Calculated properties

r²SCAN run on TiO₂(B) (C2/m, No. 12), +0.5% uniaxial strain along [001] finished: lowest optical phonon at the zone centre (negative if imaginary) = 129.1 cm⁻¹, mean electronic relative permittivity = 5.527, long-wavelength refractive index (mean over directions) = 2.351; vs measured: unstrained TiO2 (P42/mnm): electronic permittivity = 6.34 (average over crystal directions); unstrained TiO2 (phase not stated): refractive index = 2.58
r²SCAN run on intermetallic Zr₂RuPd (Fm-3m, No. 225) finished: density of states within about 0.2 eV of the Fermi level = 0.773 states/eV per atom, mean Fermi velocity = 4.504 10⁵ m/s